Simulation summary

Calculations on MnRhCoSi (F$\bar{4}$3m) (-1% (001) biaxial strain) with r²SCAN yield an atomic volume of 12.1 A^3/atom. With PET-OMat-S (machine-learned potential), we obtain for Pt$_3$SSe$_3$Te$_2$ (Cm) (remark: doubtful: it relaxed to a cell whose proportions differ from the given one's by over 8%) an atomic volume of 23.2 A^3/atom. With GGA-PBEsol, we obtain for Mg3Y3Au2Cu (P-62m) (-1.2% biaxial strain in the (11-20) plane) an atomic volume of 21.4 A^3/atom. With r²SCAN, we obtain for AgInTe$_2$ (Pmn2$_1$) an atomic volume of 34.3 A^3/atom. Measurements on AgInTe2 (I-42d) find a volume of 33.02 Å³/atom (diffraction). With r²SCAN, we obtain for TiPt7 (I4/mmm) (+1% biaxial strain in the (001) plane) an atomic volume of 15.3 A^3/atom. Calculations on Ag3Ga2BiSe6 (C2/m) with BEEF-vdW yield an atomic volume of 23.1 A^3/atom. With EAM (force field), we obtain for Ta7Co6 (R-3m) an atomic volume of 14.6 A^3/atom. Calculations on Ru$_2$CuAl$_6$ (C2/c) with GGA-PBEsol yield an atomic volume of 16.3 A^3/atom.